* trigonal ordered Sc0.5Al0.5N (P3m1), in the GaAlN2 lattice: PBE (remark: without LO-TO splitting) highest phonon wavenumber at q = 0 (without LO–TO splitting) 865 cm-1
* hexagonal AgLi2 (P6/mmm): PET-MAD-S 1.6 (machine-learned potential) (remark: without LO-TO splitting) highest phonon wavenumber at q = 0 (without LO–TO splitting) 398 cm-1
* rhombohedral Al2O3 (R3m), (0001) biaxial strain, ε∥ = -3%, ε⊥ = 0: rigid-ion Morse (force field) (remark: without LO-TO splitting) highest phonon wavenumber at q = 0 (without LO–TO splitting) 919 cm-1 [lab value: unstrained Al2O3 (corundum, R-3c): highest zone-centre phonon = 751 cm⁻¹ (ceramic, Raman backscattering)]
* orthorhombic ordered Ga0.2Al0.8P (Imm2): PBEsol (remark: without LO-TO splitting) highest phonon wavenumber at q = 0 (without LO–TO splitting) 447 cm-1
* orthorhombic ordered Ge0.75Si0.25O2 (Cmmm), +2% (001) biaxial strain: PBEsol (remark: without LO-TO splitting) highest phonon wavenumber at q = 0 (without LO–TO splitting) 809 cm-1
* trigonal AlAuO2 (P3m1): MACE-MPA-0 (machine-learned potential) (remark: without LO-TO splitting) highest phonon wavenumber at q = 0 (without LO–TO splitting) 797 cm-1
* orthorhombic Mg2SeTe3Zn2 (Pmm2), shear strain of +3.6% between the [001] and [010] directions: PBE (remark: without LO-TO splitting) highest phonon wavenumber at q = 0 (without LO–TO splitting) 277 cm-1
* delafossite AgAlO2 (R-3m): PBE (remark: without LO-TO splitting) highest phonon wavenumber at q = 0 (without LO–TO splitting) 670 cm-1 [lab value: highest zone-centre phonon = 711 cm⁻¹ (3-layer polytype, powder, Raman)]
* cubic CoNbPb (F-43m), +3% (110) biaxial strain: PBE (remark: without LO-TO splitting) highest phonon wavenumber at q = 0 (without LO–TO splitting) 214 cm-1
* tetragonal La2Na2O10Zr3 (I4/mmm): SevenNet-l3i5+D3(BJ) (machine-learned potential) (remark: without LO-TO splitting) highest phonon wavenumber at q = 0 (without LO–TO splitting) 797 cm-1
* rhombohedral ordered Cd0.5Zn0.5O (R3m): PET-OMat-S (machine-learned potential) (remark: without LO-TO splitting) highest phonon wavenumber at q = 0 (without LO–TO splitting) 515 cm-1
* cubic AgAu2Ni (F-43m): r²SCAN (remark: without LO-TO splitting) highest phonon wavenumber at q = 0 (without LO–TO splitting) 165 cm-1